barium hexafluorostannate (BaSnF6) (No. 148)
functional: r2SCAN meta-GGA
lattice parameter along the a axis: 7.386 Å
lattice constant c: 7.381 Å
mass density: 5.286 g/cc
avg. NN distance rNN: 2.083 Å
distance from barium to the furthest atom in its first coordination sphere: 2.911 Å
experiment: a = 7.428, c = 7.418 Å (single crystal, single-crystal X-ray diffraction)

PtSiCSn (P3m1), at 12 GPa
functional: DFT (PBEsol)
DOS within ~0.2 eV of EF: 0.261 states/eV per atom

ordered Sn0.5Si0.5O2 (No. 3), uniaxial [100] strain of -1.5%
functional: MACE-MPA-0 (machine-learned potential)
cell volume per atom: 14.7 Å^3/atom

Cu4 O2 S1 Se1 (No. 3), -2.25% isotropic strain within the (001) plane
functional: PBE+D3(BJ)+U
DOS within ~0.2 eV of EF: 0.394 states/eV per atom

ordered Ta0.75Nb0.25Ni2 (No. 156), +4.5% [0001]/[1-100] shear strain
functional: r2SCAN meta-GGA
DOS within ~0.4 eV of EF: 1.227 states/eV per atom
energy difference ΔE with respect to the unstrained lattice: 6.548 meV/atom
shearing stress: 3.672 GPa

Bi1 Ge1 Sb1 Te4 (No. 166), uniaxial [1-100] strain of +1%
functional: rVV10
⟨ε⊥⟩: -0.364 %

Ga1 In2 Se3, ultrathin sheet, uniaxial strain of +1% parallel to the shortest primitive vector, no Poisson relaxation
functional: DFT (PBEsol)
electron band mass: 0.17 m_e

As3 Be4 Cu1 (No. 187)
functional: PET-OMat-S (machine-learned potential)
softest optical mode frequency at q = 0 (negative if unstable): -186.5 cm^-1

Br1 Nb1 P1 (No. 187)
functional: DFT (PBE)
calculated band gap: 0.00 eV

Hf3 Mo1 N6 Nb2 (No. 164)
functional: MACE-MPA-0 (machine-learned potential)
remark: without LO-TO splitting
highest Γ-point phonon frequency: 497 cm^-1

C1 N1 Ta1 W1 (No. 6)
functional: r2SCAN meta-GGA
lattice parameter along the a axis: 5.063 Å
unit-cell parameter b: 2.925 Å
lattice constant c: 11.54 Å
mass density: 15.18 g/cc
avg. NN distance rNN: 2.182 Å
conventional unit cell angle β: 90.10 deg

Hg2PBr (R3m)
functional: PET-MAD-S 1.6 (machine-learned potential)
cell volume per atom: 29.8 Å^3/atom

Nb1 O6 Pb2 Ru1 (No. 123)
functional: MACE-MPA-0 (machine-learned potential)
softest optical mode frequency at q = 0 (negative if unstable): -96.11 cm^-1

TaNb2P3 (Fdd2)
functional: DFT (PBEsol)
lattice parameter along the a axis: 4.690 Å
unit-cell parameter b: 14.07 Å
lattice constant c: 11.28 Å
mass density: 8.203 g/cc
avg. NN distance rNN: 2.515 Å
minimum distance from P to its nearest neighbors: 2.514 Å

Hf1 Pt1 Se2 Te2 (No. 156)
functional: vdW-DF-cx
DOS within ~0.2 eV of EF: 0.167 states/eV per atom

BiVTe3, sheet
functional: HSE03
magnetic moment: 0.40 μB/atom

ordered AlAs0.5Sb0.5 (No. 123), under 2 GPa
functional: PET-OMAD-S (machine-learned potential)
softest optical mode frequency at q = 0 (negative if unstable): -67.83 cm^-1

Tl2CdGeTe4 (I-42m)
functional: DFT (PBE)
remark: doubtful: it includes the strain energy of another functional's geometry
E_f: -0.24 eV/atom

HT-clinoenstatite magnesium metasilicate, +1% isotropic strain within the (010) plane
functional: PET-OMat-S (machine-learned potential)
cell volume per atom: 10.6 Å^3/atom
experiment: unstrained MgSiO3 (Pbca): volume = 10.40 Å³/atom (diffraction)

ordered In0.25Ga0.75Te (No. 156)
functional: PBE+D3(BJ)
cell volume per atom: 31.1 Å^3/atom

In2ScAlN4 (Cm), +1% uniaxial strain along [100]
functional: WC
harmonic average of the effective mass of holes over crystal directions: 1.473 m_e
energy difference ΔE with respect to the unstrained lattice: 0.689 meV/atom
uniaxial stress (tension positive): 1.577 GPa

Ge3 Si2 Sn1 (No. 156), +0.5% isotropic strain within the (0001) plane
functional: DFT (PBEsol)
cell volume per atom: 23.8 Å^3/atom

KLaSn2O6 (P4/mmm)
functional: MACE-MPA-0 (machine-learned potential)
remark: without LO-TO splitting
highest Γ-point phonon frequency: 704 cm^-1

TiO2-II (Pbcn), +1.6% uniaxial strain along [001]
functional: HSE06 hybrid DFT
calculated direct band gap: 4.062 eV
experiment: unstrained TiO2 (anatase, I41/amd): smallest direct gap = 3.98 eV (experiment quoted from earlier work)